Crystal & Symmetry & Case & Functional & Remark & Result & measured \\
\hline
Hf4ZrS8Te2 & - & neutral Zr-on-Hf antisite (5-fold site) in a sheet, 30-atom cell & HSEsol+SOC & - & theoretical max. energy gap near EF 0.614 eV; theoretical HOMO-LUMO energy gap ΔEHL 0.614 eV & - \\
Al2 As1 Ga2 Sb3 & P-4m2 & In_Ga, 1/8 substitution & DFT (PBEsol) & - & theoretical max. energy gap near EF 0.412 eV; theoretical HOMO-LUMO energy gap ΔEHL 0.412 eV & - \\
hexagonal LiO & P63/mmc & Ag_Li (site 2 of 2), 1/16 substitution & DD-RSH-CAM & - & theoretical max. energy gap near EF 6.235 eV; theoretical HOMO-LUMO energy gap ΔEHL 6.235 eV & undoped LiO (P63/mmc): optical gap = 3.0 eV (powder, 295 K, UV/Vis diffuse reflectance) \\
Al3 As1 In1 P3 & Amm2 & Sb_P (next to 3 Al and 1 In), 1/12 substitution & DSH+SOC & - & theoretical max. energy gap near EF 1.728 eV; theoretical HOMO-LUMO energy gap ΔEHL 1.728 eV & - \\
H1 I1 O1 Sr1 & P63mc & - & hybrid DFT (HSE06) & - & theoretical max. energy gap near EF 4.569 eV; theoretical HOMO-LUMO energy gap ΔEHL 4.569 eV & - \\
alpha′-Ga2S3 & Cc & Sb_Ga (site 1 of 2), 1/24 substitution & r2SCAN+rVV10 & - & theoretical max. energy gap near EF 1.952 eV; theoretical HOMO-LUMO energy gap ΔEHL 1.952 eV & undoped Ga2S3 (Cc): band gap = 3.2 eV \\
alpha-P3N5 & C2/c & As substituting for P (site 2 of 2), 16.7% As & DFT (r2SCAN) & - & theoretical max. energy gap near EF 4.144 eV; theoretical HOMO-LUMO energy gap ΔEHL 4.144 eV & P3N5 (amorphous): optical gap = 5.1 eV (film, approximate value) \\
Au1 Bi1 O1 Se1 & P21 & - & hybrid DFT (HSE06) & - & theoretical max. energy gap near EF 1.547 eV; theoretical HOMO-LUMO energy gap ΔEHL 1.547 eV & - \\
Ag2 Al1 F6 K1 & R-3 & Ca_K, 1/4 substitution & BEEF-vdW & - & theoretical max. energy gap near EF 2.355 eV; theoretical HOMO-LUMO energy gap ΔEHL 0.000 eV & - \\
Pb7 S4 Se3 & C2/m & - & hybrid DFT (HSE06) & - & theoretical max. energy gap near EF 0.775 eV; theoretical HOMO-LUMO energy gap ΔEHL 0.775 eV & - \\
K1 Nb1 O8 P2 & C2/c & Ge_P, 1/8 substitution & DFT (PBEsol) & doubtful & theoretical max. energy gap near EF 1.959 eV & - \\
orthorhombic-II HfO2 & - & - & PBE0 & - & theoretical max. energy gap near EF 5.764 eV; theoretical HOMO-LUMO energy gap ΔEHL 5.764 eV & HfO2 (phase not stated): band gap = 5.68 eV \\
Li4Sr3Si2N6 & C2/m & - & hybrid DFT (HSE06) & - & theoretical max. energy gap near EF 3.214 eV; theoretical HOMO-LUMO energy gap ΔEHL 3.214 eV & - \\
Ga9 S3 Se5 Te1 & P31m & dopants close together & GW (G0W0@r2SCAN) & - & theoretical max. energy gap near EF 1.994 eV; theoretical HOMO-LUMO energy gap ΔEHL 1.994 eV & - \\
zinc-blende ZnSe & F-43m & - & HSE12 & - & theoretical max. energy gap near EF 2.750 eV; theoretical HOMO-LUMO energy gap ΔEHL 2.750 eV & band gap = 2.58 eV (sphalerite, at Γ) \\
I4 S1 Tl6 & P4/mnc & - & r2SCAN+rVV10 & - & theoretical max. energy gap near EF 1.740 eV; theoretical HOMO-LUMO energy gap ΔEHL 1.740 eV & band gap = 2.04 eV (direct) \\
N2 O6 Pd1 & - & V_O^{×} (site 1 of 3) in a sheet, 36-atom host supercell & HISS & - & theoretical max. energy gap near EF 4.844 eV; theoretical HOMO-LUMO energy gap ΔEHL 4.844 eV & - \\
ZrVO4 & P2/c & neutral Cu interstitial, 24-atom cell & PBE0 & doubtful & theoretical max. energy gap near EF 2.275 eV & - \\
In1 K3 P2 & Ibam & Ga_In, 12.5% Ga-doped & DD-RSH-CAM & doubtful: differences from other cells or methods may come from unequal k-meshes, smearings or other settings & theoretical max. energy gap near EF 1.827 eV; theoretical HOMO-LUMO energy gap ΔEHL 1.827 eV & - \\
F6 In1 Li1 Rb2 & Fm-3m & V_In^{×}, 40-atom host supercell & RS-DDH & - & theoretical max. energy gap near EF 8.646 eV; theoretical HOMO-LUMO energy gap ΔEHL 1.610 eV; total magnetization of the cell 3 Bohr magnetons; max. atomic spin moment ms 0.461 Bohr magnetons & - \\
Cu2 Ge1 Hg1 S2 Se2 & Fmm2 & Zn_Hg, 1/4 substitution & hybrid DFT (HSE06) & - & theoretical max. energy gap near EF 0.969 eV; theoretical HOMO-LUMO energy gap ΔEHL 0.969 eV & - \\
orthorhombic CaTiO3 & - & Cu_Ca, 1/8 substitution & hybrid DFT (HSE06) & doubtful & theoretical max. energy gap near EF 3.143 eV & undoped CaTiO3 (Pnma): band gap = 3.5 eV (powder) \\
In5GaP4As2 & P3m1 & neutral O interstitial, 36-atom cell & hybrid DFT (HSE06) & - & theoretical max. energy gap near EF 1.150 eV; theoretical HOMO-LUMO energy gap ΔEHL 1.150 eV & - \\
Ca1 S4 Sb2 & P1 & - & GW (G0W0@PBEsol) & - & theoretical max. energy gap near EF 1.704 eV; theoretical HOMO-LUMO energy gap ΔEHL 1.704 eV & - \\
Ba1 S3 & P21212 & La_Ba (10-fold site), 1/8 substitution & optPBE-vdW & doubtful & theoretical max. energy gap near EF 0.662 eV & Ba1 S3 (P-421m): optical gap = 2.6 eV (give or take 0.1, at room temperature, from a Tauc plot of transmittance, on a polycrystalline film) \\
zinc-blende GaP & - & - & HSE12 & - & theoretical max. energy gap near EF 2.513 eV; theoretical HOMO-LUMO energy gap ΔEHL 2.513 eV & band gap = 2.2 eV (surface-barrier photoresponse) \\
Cd1 Hg1 Mg2 Se4 & P1 & Ga_Hg, 1/4 substitution & hybrid DFT (HSE06) & - & theoretical max. energy gap near EF 1.827 eV; theoretical HOMO-LUMO energy gap ΔEHL 0.000 eV & - \\
Ge2 N8 Si3 Sn1 & Imm2 & - & GW (G0W0@HSE06) & - & theoretical max. energy gap near EF 3.858 eV; theoretical HOMO-LUMO energy gap ΔEHL 3.858 eV & - \\
I5 In1 Pb2 & Fmmm & - & MS0 & - & theoretical max. energy gap near EF 1.969 eV; theoretical HOMO-LUMO energy gap ΔEHL 1.969 eV & - \\
cubic BAs & F-43m & Bi_As, 1/27 substitution & hybrid DFT (HSE06) & - & theoretical max. energy gap near EF 1.768 eV; theoretical HOMO-LUMO energy gap ΔEHL 1.768 eV & undoped BAs (zincblende, F-43m): band gap = 1.83 eV (single crystal, UV-Vis transmission) \\
In1 Sb1 Se1 & Cm & - & HSE06+D3(BJ) & - & theoretical max. energy gap near EF 1.507 eV; theoretical HOMO-LUMO energy gap ΔEHL 1.507 eV & - \\
Cd2 Mg1 Te3 & P3m1 & Bi_Te (site 3 of 6), 1/18 substitution & DFT (PBEsol) & doubtful: the moment doesn't fit the electron count, so bands are partly filled on this k-mesh & theoretical max. energy gap near EF 0.516 eV; theoretical HOMO-LUMO energy gap ΔEHL 0.000 eV & - \\